GaInO3 in Cm, No. 8 / GW (G₀W₀@PBE) / calculated band gap 2.79 eV; vs measured: GaInO3 (β-Ga2O3 type, C2/m): band gap = 3.3 eV (approximate)
TaNb7C4N4 in C2, No. 5, (001) biaxial strain, ε = +2.4% / r²SCAN / calculated band gap 0.00 eV
PbBi2TiO6 in R32, No. 155, pressure: 6 GPa / r2SCAN+rVV10 / calculated band gap 0.86 eV
Hf3Si3N8 in Imm2 / HSE06@PBE / calculated band gap 2.50 eV
ordered Sr0.5Ca0.5F2 in P4/mmm, No. 123 / GW (G₀W₀@PBE) / calculated band gap 10.03 eV
Ni9Al3C in P4/mmm, +1.2% biaxial strain in the (001) plane / GGA-PBE / calculated band gap 0.00 eV
YTaO4 in P-4m2, No. 115 / GGA-PBE / calculated band gap 2.38 eV; vs measured: YTaO4 (phase not stated): optical gap = 5.0 eV (luminescence excitation spectrum)
chalcopyrite MgSiP2 / LDA / calculated band gap 1.15 eV; vs measured: band gap = 2.34 eV (chalcopyrite, UV-vis-NIR transmittance)